First-principles data

Task: estimate the r2SCAN+rVV10 result for Na2OHBr (space group P2_1/m).
Answer: volume 16.2 Å³ per atom

Q: What does r2SCAN meta-GGA give for Tm2O2S (space group P-3m1)?
A: The volume is 15.5 Å³ per atom.
As measured, it has a volume of 15.90 Å³/atom (diffraction).

Task: estimate the r2SCAN+rVV10 result for AgLiSO4 (space group I-4).
Answer: volume 12.1 Å³ per atom

Q: What does r2SCAN+rVV10 give for Sn2La3Ge3 (space group Cmcm)?
A: The volume is 27.0 Å³ per atom.

Q: What does r2SCAN+rVV10 give for Ba2CaBr3Cl3 (space group P-62m)?
A: The volume is 28.7 Å³ per atom.

Q: What does r2SCAN+rVV10 give for Na5I3Br2 (space group Immm)?
A: The volume is 29.9 Å³ per atom.

Task: estimate the rev-vdW-DF2 result for BeICl (space group I212121).
Answer: volume 26.9 Å³ per atom

Task: estimate the r2SCAN+rVV10 result for Cs2PdS2 (space group Immm).
Answer: volume 28.5 Å³ per atom

Task: estimate the r2SCAN+rVV10 result for NbTl2NaTe4 (space group I-42m).
Answer: volume 34.0 Å³ per atom

Task: estimate the r2SCAN+rVV10 result for B5H9 (space group I4mm).
Answer: volume 9.1 Å³ per atom
When it is measured, the volume is 9.85 Å³/atom (diffraction).

Task: estimate the DFT (PBE) result for Be2IrRu (space group Fm-3m).
Answer: volume 10.9 Å³ per atom

Task: estimate the r2SCAN meta-GGA result for Zn2K2O3 (space group P2_1/c).
Answer: volume 14.8 Å³ per atom